{"formula": "β-strontium cyanamide", "xc": "DFT (r2SCAN)", "ρ [g/cm^3]": 3.08, "energy relative to competing phases [meV/atom]": -415, "atomisation energy per atom [eV/atom]": 5.73}
{"formula": "(001) orthorhombic V3CrB4 surface", "sg": "Amm2", "xc": "PET-MAD (on structures that it relaxed, not DFT)", "energy barrier for dissociating gaseous H2O on the surface from a machine learning force field (MLFF), with structures optimised by the same model [eV]": 0.00, "dissociation barrier of adsorbed H2O (MLIP, on MLIP-relaxed structures) [eV]": 0.29}
{"formula": "triclinic Pt4AgGe", "sg": "P-1", "xc": "DFT (r2SCAN)", "calculated band gap Eg [eV]": 0.00}
{"formula": "tetragonal NaLi2BaH5", "sg": "P4/mmm", "xc": "DFT (r2SCAN)", "ρ [g/cm^3]": 2.65, "energy relative to competing phases [meV/atom]": 44, "atomisation energy per atom [eV/atom]": 2.47}
{"formula": "(010) orthorhombic Er3Ni2Bi3 surface", "sg": "Imm2", "xc": "RPBE", "RPBE dissociative adsorption energy of CH4 (adjacent fragments) [eV]": 0.57}
{"formula": "orthorhombic Bi2Co2Ga2O9", "sg": "Pbam", "xc": "r²SCAN+U", "ρ [g/cm^3]": 7.40, "energy relative to competing phases [meV/atom]": 20}
{"formula": "monoclinic TiGeO4", "sg": "P21/c", "xc": "DFT (r2SCAN)", "formation enthalpy [eV/atom]": -2.53}
{"formula": "Hf2Ti5Al13", "sg": "Pmmm", "xc": "DFT (r2SCAN)", "remark": "the magnetic order is undecided", "maximum local magnetic moment [Bohr magnetons]": 0.22, "volume magnetization μ0M [T]": 0.00, "absolute DOS spin polarization at EF [%]": 0.0, "FM stabilisation energy against the most favourable competing order [meV per magnetic atom]": -1}
{"formula": "millerite (nickel(II) sulfide)", "sg": "R3m", "xc": "DFT (PBE)", "volume per atom [Å³/atom]": 13.9, "expt.": "volume 14.02 Å³/atom (diffraction)"}
{"formula": "crystal of WS2 with tantalum doping of 10^19.3 per cm³, thermally annealed at 425 °C following 600 °C growth at anion share 0.3 under hydrogen at 10^−3.5 bar", "xc": "HSE06 defect energies in mass action", "remark": "hydrogen from H2 or its compound with the anion, whichever gives it the lower chemical potential; an upper limit", "common logarithm of the compensating charge per cubic centimetre": 12}
{"formula": "cubic uranium dinitride (UN2)", "sg": "Fm-3m", "xc": "hybrid DFT (HSE06)", "calculated band gap Eg [eV]": 1.46}
{"formula": "monoclinic TlAlSi3P4", "sg": "Cm", "xc": "r²SCAN+rVV10", "ρ [g/cm^3]": 3.80, "atomisation energy per atom [eV/atom]": 4.08}
{"formula": "(001) tetragonal RbPd2As2 surface", "sg": "I4/mmm", "xc": "DFT (r2SCAN)", "γ_surf [J/m²]": 0.34}
{"formula": "rhombohedral InAlO3", "sg": "R3c", "xc": "DFT (r2SCAN)", "calculated smallest valence-to-conduction band separation at the same k-point [eV]": 3.14}
{"formula": "KAcSbH", "sg": "P4/nmm", "case": "(001) surface", "xc": "r²SCAN+rVV10", "γ_surf [J/m²]": 0.22}
{"formula": "cubic barium polonide (BaPo)", "sg": "Fm-3m", "xc": "hybrid DFT (HSE06)", "calculated smallest valence-to-conduction band separation at the same k-point [eV]": 2.54}
{"formula": "tetragonal CuThNTe", "sg": "P4/nmm", "xc": "r²SCAN+rVV10", "magnetic moment per atom [μB/atom]": 0.00}
{"formula": "crystal of SnO with sodium doping of 10^18.85 per cm³, thermally annealed at 275 °C following 295 °C growth at anion share 1 under hydrogen at 10^−2.5 bar", "xc": "r²SCAN", "remark": "hydrogen from H2 or its compound with the anion, whichever gives it the lower chemical potential; an upper limit", "common logarithm of the compensating charge per cubic centimetre": 12}
{"formula": "rhombohedral La2PCl2", "sg": "R-3m", "xc": "r²SCAN+rVV10", "magnetic moment per atom [μB/atom]": 0.00}
{"formula": "monoclinic In(SO4)(OH)", "sg": "Cc", "xc": "DFT (r2SCAN)", "energy gain upon hole self-trapping [eV]": 1.04, "depth of the hole polaron level [eV]": 2.69}
{"formula": "Sr3PO4N", "sg": "Fmm2", "xc": "DFT (r2SCAN)", "volume per atom [Å³/atom]": 14.3}
{"formula": "KW2As2", "sg": "I4/mmm", "xc": "DFT (r2SCAN)", "formation enthalpy [eV/atom]": -0.23}
{"formula": "20 µm thick 2H-AlGaN2 layer with a doping concentration of 3.7 × 10¹⁵ cm⁻³", "xc": "DFT (PBEsol)", "formation energy with respect to the binary compounds [meV/atom]": 7.9}
{"formula": "Y2AsI2", "sg": "R-3m", "xc": "vdW-DF-cx", "volume per atom [Å³/atom]": 30.7}